DFT results

| compound | symmetry | system | observed | functional | remark | result |
|---|---|---|---|---|---|---|
| orthorhombic Ag1 La1 O1 S1 | Cmme, no. 67 | cell parameters taken from LaAuOS | - | GGA-PBEsol | - | calculated electronic band gap 1.5 eV |
| tetragonal Pb4 S2 Se1 Te1 | P4mm, no. 99 | - | - | r²SCAN | - | average volume per atom 30 Å³/atom |
| chalcopyrite CuGaSe₂ | - | pressure: 1 GPa | CuGaSe2 (chalcopyrite, I-42d) at ambient pressure: bulk modulus 71 GPa | PET-OMAD-S (machine-learned potential) | - | bulk modulus 72 GPa |
| hexagonal Mn3 N1 | P6̄m2, no. 187 | - | - | GGA-PBEsol | - | average volume per atom 9 Å³/atom |
| orthorhombic As3 Ga2 In2 Sb1 | Amm2, no. 38 | cell parameters taken from In₂Ga₂P₃Sb | - | PET-MAD-S 1.6 (machine-learned potential) | - | lowest Γ-point phonon frequency excluding acoustic modes (imaginary reported as negative) 31.30 cm^-1 |
| monoclinic Au1 K1 S3 | C2/c, no. 15 | - | - | PET-OMat-S (machine-learned potential) | without LO-TO splitting | highest optical phonon frequency at Γ 420 cm^-1 |
| orthorhombic Ca2 S1 Se5 Sn4 | Cmmm, no. 65 | - | - | GGA-PBEsol | - | Hill shear modulus 30.23 GPa; aggregate Young's modulus Y (VRH) 76.68 GPa; maximum phonon frequency at Γ (simulation cell) 196.7 cm^-1; mixing energy relative to CaSn₂S₃ and CaSn₂Se₃ in the I4/mmm structure 0.086 meV per atom; VRH Poisson's ratio 0.268; polycrystalline longitudinal sound velocity 4.253 km s⁻¹ |
| C15 TiCr₂ | - | biaxial ε∥ = -3%, (001) plane | unstrained TiCr2 (P63/mmc): volume 14.05 Å³/atom (diffraction) | r²SCAN | - | average volume per atom 13 Å³/atom |
| CdHgZn2Te4 | Cm | - | - | GGA-PBEsol | - | polycrystalline longitudinal sound velocity 3.308 km s⁻¹; polycrystalline shear wave velocity 1.692 km s⁻¹; Debye temperature from elastic constants 179.8 K |
| monoclinic N6 Zn1 | P2₁/c, no. 14 | [010] axis strained uniaxially by +0.75% | - | PET-OMAD-S+D3(BJ) (machine-learned potential) | without LO-TO splitting | highest optical phonon frequency at Γ 2279 cm^-1 |
| monoclinic Pb1 Se2 Te2 Zn3 | Cm, no. 8 | cell parameters taken from CdZn₃Se₂Te₂ | - | DD-r²SCANH | - | calculated Eg^dir 1.914 eV |
| Fr2KBiH2F4 | I4/mmm | - | - | GGA-PBEsol | without LO-TO splitting | highest optical phonon frequency at Γ 1230 cm^-1 |
| KRbIn2As2O | Cm | +1.5% shear strain between [010] and [100] | - | HSE | - | calculated electronic band gap 1.5 eV |
| AlGaTe3 | P21/m | - | - | HSE06+D3(BJ) | - | calculated electronic band gap 1.1 eV |
| cubic Fe1 Ga1 | Pm3̄m, no. 221 | cell parameters taken from FeAl | - | r²SCAN | - | DOS near EF (about ±0.2 eV) 0.952 states/eV per atom; Fermi-surface average of vF 3.773 10⁵ m/s; spin polarization near the Fermi level -65.35 %; highest spin moment of any atom 2.174 μB |
| monoclinic Ga2 Ge1 N4 Zn1 | Pm, no. 6 | cell parameters taken from ZnAl₂GeN₄ | unstrained Ga2 Ge1 N4 Zn1 (alloy, P63mc): band gap 3.02 eV | LC-ωPBE | - | calculated electronic band gap 8.0 eV |
| tetragonal Hf4 Pd1 Pt1 | P4/mmm, no. 123 | [001] axis strained uniaxially by -1.2% | - | r²SCAN | - | average volume per atom 19 Å³/atom |
| tetragonal Hf1 Hg3 Ti2 | P4/mmm, no. 123 | - | - | PET-OMat-S (machine-learned potential) | - | lowest Γ-point phonon frequency excluding acoustic modes (imaginary reported as negative) 58.39 cm^-1 |
| InGa3As2Bi2 | Amm2 | - | - | GGA-PBEsol | metallic, and in good metals electrons carry most of the heat; the lattice part leaves out scattering by electrons, so may be too high | lowest Γ-point phonon frequency excluding acoustic modes (imaginary reported as negative) 30.20 cm^-1; lattice thermal conductivity at 300 K, averaged over x, y and z 5.020 W m-1 K-1; average lattice thermal conductivity of the isotopically pure crystal at 300 K 5.038 W m-1 K-1 |
| orthorhombic Mo2 Pt1 W1 | Ama2, no. 40 | - | - | r²SCAN | - | average volume per atom 16 Å³/atom |
| tetragonal Al1 O6 Sr2 Ta1 | I4/m, no. 87 | cell parameters taken from Sr₂AlBiO₆ | - | PET-MAD-S 1.6 (machine-learned potential) | doubtful; without LO-TO splitting | highest optical phonon frequency at Γ 806 cm^-1 |
| tetragonal Bi2 O2 Se1 | I4/mmm, no. 139 | [100] axis strained uniaxially by -1% | - | r²SCAN | - | strain energy per atom 0.726 meV per atom; uniaxial stress (+ tensile, − compressive) -1.269 GPa |
| BSiPN4 | R3 | - | - | GGA-PBEsol | - | harmonic average of the effective mass of holes over crystal directions 1.140 m_0; Hill shear modulus 84.96 GPa; aggregate Young's modulus Y (VRH) 225.1 GPa; second-order elastic constant C11 442.8 GPa; second-order elastic constant C12 123.0 GPa |
| monoclinic S5 V2 | P2₁/m, no. 11 | biaxial ε∥ = +1%, (001) plane | - | rVV10 | - | average volume per atom 21 Å³/atom |
| hexagonal Al1 Cs1 Si1 | P6̄m2, no. 187 | - | - | GAM | - | bulk modulus 31 GPa |
| KNaLiVSe4 | I-4 | - | - | GGA-PBEsol | doubtful | average electronic part of the relative permittivity 6.340; polarization-averaged long-wavelength refractive index 2.518 |
| hexagonal Ba2 Bi2 Cu1 Li1 | P6̄m2, no. 187 | - | - | PET-MAD-S 1.6+D3(BJ) (machine-learned potential) | - | second-order elastic constant C44 23.60 GPa; VRH Poisson's ratio 0.232; polycrystalline longitudinal sound velocity 3.044 km s⁻¹; polycrystalline shear wave velocity 1.799 km s⁻¹; Debye temperature from elastic constants 188.4 K |
| orthorhombic Al2 Ir2 Mg1 Ni1 Zr3 | Amm2, no. 38 | - | - | HSE | doubtful: it relaxed to a cell whose proportions differ from the given one's by over 8% | DOS near EF (about ±0.2 eV) 0.444 states/eV per atom |
| orthorhombic Al2 Ca2 O5 | Fmmm, no. 69 | - | - | r²SCAN | - | average volume per atom 11 Å³/atom |
| monoclinic ordered Sc₀.₆Al₀.₄N | C2/m, no. 12 | - | - | PET-MAD-S 1.6 (machine-learned potential) | - | lowest Γ-point phonon frequency excluding acoustic modes (imaginary reported as negative) 120.9 cm^-1 |
| rhombohedral Ga1 Hf2 N1 | R3m, no. 160 | pressure: 10 GPa | - | SCAN | - | calculated electronic band gap 0.0 eV |
| hexagonal Al4 Nb1 Zr1 | P6/mmm, no. 191 | - | - | SCAN | - | DOS near EF (about ±0.4 eV) 0.712 states/eV per atom |